Calculated properties

Within GGA-PBEsol, strontiofluorite (SrF₂) is found to have a volume per atom of 16.0 Å^3/atom. In the lab, it shows a volume of 15.54 Å³/atom (diffraction).